DFT results

Crystal	Space group	System	measured	Method	Remark	Result
Ge2 Ti2 V1	P4/mbm	-	-	PBEsol	-	incompressibility 157 GPa
P1 S1 U1 (100) surface	P4/nmm	14.8 Å slab	-	LDA	doubtful: it includes the strain energy of another functional's geometry	surface formation energy 1.6 J m-2
Cd2 Hg1 Se2 Te1	Imm2	arsenic-on-tellurium substitution, substituted fraction x = 1/5	-	BEEF-vdW	doubtful: it includes the strain energy of another functional's geometry	substitution energy 1.3 eV
helvite (Be3Mn4Si3O12S)	-	-	-	PBEsol	not the ground state	magnetization M 0.9 μ_B/atom
Ba2Y2Ge2O	I4/mmm	(100) surface, 4.6 Å film	-	HSE06	-	calculated Eg 0.2 eV
Ga1 I4 Na3	I4/mmm	tin-on-gallium substitution, substituted fraction x = 1/4	-	r2SCAN	doubtful	total magnetic moment per cell 0.333 μB; maximum local spin moment 0.159 μB
Sr5Au2O8	I4/mmm	-	Sr5Au2O8 (F222): volume 14.97 Å³/atom (diffraction)	PBEsol	-	volume 15 Å3/atom
B4 C1 O4	I-4	-	-	PBEsol	-	enthalpy of formation -1.8 eV atom⁻¹
Hf4 Ru7 Si6	Im-3m	neutral vacant hafnium site, 34-atom supercell, elemental reference states	-	r2SCAN	-	formation energy 4.7 eV
ordered InAs0.4Sb0.6	Cm	-	InAs0.4Sb0.6 (alloy, F-43m): optical gap 0.1 eV (298 K, approximate composition of gap minimum; may be raised by Moss-Burstein shift, optical absorption)	r²SCAN+SOC	doubtful: the gap is so narrow that the bands may be crossed or inverted	calculated min. direct gap 0.051 eV
ScZrRuCo	F-43m	(110) surface, 6.7 Å film	-	r²SCAN+rVV10	-	calculated Eg 0.0 eV
Mn3 O4 Rb2	P-1	aluminum-on-manganese substitution (site 2 of 2), substituted fraction x = 1/12	-	HSEsol	not the ground state	calculated maximum gap around the Fermi energy 0.657 eV; calculated E_gap (HOMO-LUMO) 0.437 eV; total magnetic moment per cell 54 μB; maximum local spin moment 4.206 μB
Fe1 Ge1 Ru1 Ti1	F-43m	neutral vacant titanium site, supercell of 32 atoms	-	r2SCAN	doubtful	mean radial displacement of the defect's first coordination shell (positive outward) -0.058 Å; maximum displacement of a host atom from its unrelaxed position 0.123 Å
Ag3 Au4 In2	C2/m	-	-	PET-MAD-S 1.6 (machine-learned potential)	without LO-TO splitting	highest phonon wavenumber at q = 0 (without LO–TO splitting) 136 1/cm
Pd4Cu3Al2	P-3m1	-	-	EAM (force field)	-	elastic stiffness c11 157.7 GPa; elastic stiffness c12 92.99 GPa; elastic stiffness c13 69.44 GPa; elastic stiffness c33 187.6 GPa; elastic stiffness c44 7.88 GPa
O1 Pb2 Ti6 (10-10) surface	P-3m1	20.6 Å slab	-	PBEsol	-	surface formation energy 1.4 J m-2
Cr1 Ni3 Te4	P-43m	neutral nickel antisite on the chromium site, supercell of 32 atoms	-	BLYP	-	D(E) averaged from about 0.4 eV below to about 0.4 eV above EF 0.806 states/eV per atom; electron spin polarization in an energy window around EF -0.48 %; total magnetic moment per cell 1.094 μB; maximum local spin moment 0.707 μB
L10 CoNi (110) surface	P4/mmm	3.4 Å slab	-	rMGGAC	-	D(E) averaged from about 0.2 eV below to about 0.2 eV above EF 1.084 states/eV per atom; electron spin polarization in an energy window around EF -78.37 %; maximum local spin moment 2.096 μB
Al1 Fe1 Mn1 Mo1	P4mm	copper-on-manganese substitution, substituted fraction x = 1/8	-	HSE06	-	D(E) averaged from about 0.4 eV below to about 0.4 eV above EF 0.233 states/eV per atom
B1 Be2 F2 H4 N1 O3	R3	neutral beryllium interstitial, 52-atom supercell, elemental reference states	-	r²SCAN+rVV10	doubtful: the cells may differ in a second way, such as a distortion that only some of them made, so their differences needn't come from the stated change	formation energy -0.8 eV
MoCo5Pt6	Immm	-	-	r2SCAN	doubtful	magnetization M 0.9 μ_B/atom
LuPb2	I4/mmm	(101) surface, 3.6 Å film	-	PBEsol	-	D(E) averaged from about 0.2 eV below to about 0.2 eV above EF 0.724 states/eV per atom
C1 Si6 Sn1 (010) surface	Cm	9.1 Å slab	-	PBEsol	-	surface formation energy 1.0 J m-2
H8CdC4N6S4	P-1	neutral vacant carbon site (2-fold site), supercell of 46 atoms	-	B1WC	-	calculated maximum gap around the Fermi energy 2.396 eV; calculated E_gap (HOMO-LUMO) 2.396 eV; total magnetic moment per cell 2 μB; maximum local spin moment 0.680 μB
silver bismuth tungstate	I-4	neutral hydrogen interstitial, supercell of 24 atoms	-	LDA	-	calculated maximum gap around the Fermi energy 2.117 eV; calculated E_gap (HOMO-LUMO) 0.130 eV
Al4 Ca1 O8 Sr1	Imm2	-	-	HSE06	-	calculated maximum gap around the Fermi energy 6.015 eV; calculated E_gap (HOMO-LUMO) 6.015 eV
Ac1 I1 Tl1	-	freestanding sheet	-	HSE06	-	calculated maximum gap around the Fermi energy 0.753 eV; calculated E_gap (HOMO-LUMO) 0.753 eV
C4 Ge1 Si3 Sn2	Imm2	-	-	PBEsol	-	volume 14 Å3/atom
Mo1 Pd1 Ti2	Fm-3m	neutral vacant palladium site, 32-atom supercell, elemental reference states	-	mBEEF	doubtful: it includes the strain energy of another functional's geometry	formation energy 3.8 eV
V2MoPd	P4/mmm	(110) surface, 6.5 Å film	-	HSE06	-	D(E) averaged from about 0.2 eV below to about 0.2 eV above EF 0.583 states/eV per atom
Cs1 Mn1 Te2	P-1	neutral vacant tellurium site (3-fold site), supercell of 32 atoms	-	PBEsol	doubtful: the moment doesn't fit the electron count, so bands are partly filled on this k-mesh	total magnetic moment per cell 1.333 μB; maximum local spin moment 3.853 μB
CdS	Pmmn	-	CdS (wurtzite, zincblende): band gap 2.42 eV (300 K, direct)	HSEsol+SOC	-	calculated Eg 2.0 eV